According to PET-OMat-S (machine-learned potential), Co3Fe3MnPt (P4mm) (remark: not the ground state) has a C44 of 67.35 GPa and a Poisson's ratio (Voigt–Reuss–Hill average) of 0.357.

According to DFT-HSE06, AlGa2N2P (P63mc) (-4.5% axial strain along [1-100] at fixed cross-section) has a calculated bandgap energy of 0.0 eV.

At the SCAN+rVV10 level, Mn2Sn (P-62m) shows a net spin moment of 2.3 Bohr magnetons per atom. As measured, Mn2Sn (P63/mmc) has a saturation moment per atom of 0.9 μB.

According to PET-MAD-S 1.6 (machine-learned potential), Cu12SbSn3 (Fmm2) (remark: without LO-TO splitting) has a top zone-centre optical mode of 211 cm-1.

According to DFT-PBEsol, Al8AsN2P4Sb (Amm2) has a mean atomic volume of 18 Å³/atom.

At the DFT-HSE06 level, magnesium metasilicate post-perovskite (Cmcm) (uniaxial [100] strain of +2.4%) shows an electron band mass of 0.38 m0.

According to SCAN, trichromium silicide (Pm-3n) (biaxial ε∥ = +3%, (001) plane) has a DOS near EF (about ±0.2 eV) of 0.665 states/eV per atom, an energy difference ΔE with respect to the unstrained lattice of 32.57 meV atom⁻¹ and an average in-plane stress (tensile positive) of 15.13 GPa.

At the PET-OMat-S (machine-learned potential) level, FePt4Zn (P4/mmm) (biaxial ε∥ = -1.5%, (001) plane) shows an energy difference ΔE with respect to the unstrained lattice of 5.066 meV atom⁻¹ and an average in-plane stress (tensile positive) of -3.811 GPa.

According to DFT-PBEsol, Zr2TiBi (Cmcm) has a DOS near EF (about ±0.2 eV) of 1.101 states/eV per atom.

At the DFT-r2SCAN level, Fe5SbAs3 (Imm2) shows a net spin moment of 1.5 Bohr magnetons per atom.

At the mBJ level, Bi3CuO6 (P2/m) shows a harmonic mean of the directional hole effective masses of 2.458 m0.

According to PET-OMat-S (machine-learned potential), Cu5Mo2Rh (Amm2) has a formation enthalpy of 0.3 eV atom⁻¹.

According to DFT-r2SCAN, AsCu3S4 (Amm2) has a DOS near EF (about ±0.4 eV) of 0.500 states/eV per atom and an energy relative to the I-42m ordering of 85.97 meV atom⁻¹.

According to DFT-HSE06, CaIrO3-type aluminum(III) oxide (under an applied pressure of 4.5 GPa) has a mean atomic volume of 8 Å³/atom. As measured, Al2O3 (R-3c) at ambient pressure has a volume of 8.50 Å³/atom (diffraction).

According to r²SCAN+D3(BJ), C20H8Cl4N2 (P21/c) (under an applied pressure of 4 GPa) (remark: without LO-TO splitting) has a top zone-centre optical mode of 3268 cm-1.

According to PET-OMat-S (machine-learned potential), LaCoIn6 (P4/mmm) (remark: without LO-TO splitting) has a top zone-centre optical mode of 191 cm-1.